Simulation summary

orthorhombic NiIr2Si6 (Immm)
functional: r2SCAN+rVV10
remark: doubtful: it includes the strain energy of another functional's geometry
E_form: -0.5 eV per atom

rhombohedral Li16Nb2N8O (R-3), neutral Cu interstitial defect, 27-atom supercell, elemental reference states
functional: DFT-PBEsol
remark: doubtful: it includes the strain energy of another functional's geometry
energy of formation: 3.6 eV

rhombohedral BiSbTe3 (R3m), sheet, 3 ML
functional: PBEsol+D3(BJ)
remark: doubtful
E_vac − E_CBM: 4.6 eV

Ge5Si (P63mc)
functional: DFT (LDA)
calculated HOMO-LUMO energy gap ΔE_HL: 0.112 eV

tetragonal Cu5Ag3 (I4/mmm)
functional: r2SCAN+D3(BJ)-ATM
E_form: 0.1 eV per atom

TaCo2Cu (P3m1), (11-20) surface, 8.0 Å film
functional: EAM (force field)
surface energy γ: 1.8 J/m²

tetragonal MgLa2O4 (I4/mmm)
functional: PBE+D3+U
remark: doubtful
direction-averaged hole mass m_h (harmonic mean): 1.761 m₀

TaVH (Cm), (010) surface, 6.4 Å film
functional: WC
remark: doubtful: it includes the strain energy of another functional's geometry
surface energy γ: 3.1 J/m²

tetragonal WCrO4 (P-42_1m), neutral vacancy on the W sublattice, 24-atom simulation cell
functional: DFT-PBEsol
average outward breathing displacement of the defect's nearest neighbours: 0.103 Å
largest displacement of a host atom: 0.251 Å

Pt3Cd (Pm-3m), (111) surface, 4.6 Å film
functional: vdW-DF-C09
WF: 5.1 eV

(100)-oriented tetragonal Ga2AlPAs2 surface (I-4m2), 5.9 Å thick film
functional: PET-OMAD-S (machine-learned potential)
surface energy γ: 0.8 J/m²

trigonal TaNbN (P31m)
functional: LAK
calculated VBM–CBM gap: 0.0 eV

TiSe (Pnma), (100) surface, 12.8 Å film
functional: DFT-PBEsol
surface energy γ: 1.8 J/m²

hexagonal CaMg14Nb (P-6m2), neutral native Mg interstitial, 48-atom supercell, elemental reference states
functional: DFT-PBEsol
energy of formation: 1.4 eV

triclinic Si9Ge3N16 (P1)
functional: DFT (LDA)
cell volume per atom: 11 A^3/atom

Pt (Fm-3m), (110) surface, 4.2 Å film
functional: DFT-PBEsol
WF: 5.4 eV
expt.: work function 5.4 eV ((110) face)

orthorhombic VGeO4 (Cmmm)
functional: DFT-PBEsol
unit-cell edge length a: 6.323 Å
lattice parameter b: 6.361 Å
length of lattice vector c: 2.852 Å
density: 5.430 g/cc
avg. NN distance r_NN: 1.895 Å
minimum atomic pair distance r_min: 1.884 Å

(11-20)-oriented trigonal Pd2AgSn2 surface (P3m1), 4.4 Å thick film
functional: DFT-r2SCAN
remark: doubtful: it includes the strain energy of another functional's geometry
surface energy γ: 0.9 J/m²

tetragonal Th2SiGeO8 (I-4m2)
functional: r2SCAN+D3(BJ)
cell volume per atom: 14 A^3/atom

4H-SiC (P63mc), neutral C interstitial, 72-atom cell
functional: r2SCAN+rVV10
calculated largest spacing between adjacent energy levels near the Fermi level: 0.838 eV
calculated HOMO-LUMO energy gap ΔE_HL: 0.562 eV
expt.: undoped SiC (4H, P63mc): band gap 3.26 eV (indirect)

IrCo2Ga3 (P4/mmm), neutral Ir vacancy, 24-atom cell, from the pure elements
functional: DFT-r2SCAN
remark: doubtful: it includes the strain energy of another functional's geometry
energy of formation: 0.6 eV

hexagonal TaNbN2 (P-6m2)
functional: DFT-PBE
remark: doubtful: it includes the strain energy of another functional's geometry
E_form: -1.2 eV per atom

rhombohedral NaScO2 (R-3m), Hf-on-Sc substitution, biaxial ε_∥ = +4.5% on (0001), 25% Hf
functional: DFT (LDA)
calculated largest spacing between adjacent energy levels near the Fermi level: 3.990 eV
calculated HOMO-LUMO energy gap ΔE_HL: 0.000 eV

(11-20)-oriented rhombohedral LiGaAsI surface (R3m), 12.4 Å thick film
functional: DFT (LDA)
calculated VBM–CBM gap: 1.0 eV

Cu, (001) film, about 11 Å thick, with Co for the outermost Cu
functional: DFT-PBE
avg. NN distance r_NN: 2.544 Å
distance between the outermost atomic planes: 9.012 Å
distance from a substituent to the closest unsubstituted atom of the slab: 2.531 Å

orthorhombic Cd2SnO4
functional: DFT-PBEsol
cell volume per atom: 13 A^3/atom
expt.: volume 12.51 Å³/atom (diffraction)

(010)-oriented monoclinic GeSiN2O surface (Cm), 7.5 Å thick film
functional: HSEsol
calculated minimum direct energy gap: 3.129 eV

NaAlSi (P4/nmm), (100) surface, 12.3 Å film
functional: DFT-PBEsol
surface energy γ: 0.7 J/m²

rhombohedral ScTaC2 (R-3m), S-on-C substitution, 1-in-14 replacement
functional: DFT-r2SCAN
density of states within about 0.4 eV of the Fermi energy: 0.141 states/eV per atom

open-framework Si (Si24) (Cmcm), neutral Si vacancy (site 1 of 3), 36-atom cell
functional: DFT-PBE
remark: doubtful: the moment doesn't fit the electron count, so bands are partly filled on this k-mesh
cell spin magnetic moment: 1.105 Bohr magnetons
highest spin moment of any atom: 0.171 Bohr magnetons

PtFe, (110) film, ca. 8 Å thick, outermost iron exchanged for cobalt
functional: DFT-PBEsol
WF: 5.1 eV

orthorhombic FeCoNi (Imm2)
functional: DFT-PBE
E_form: 0.0 eV per atom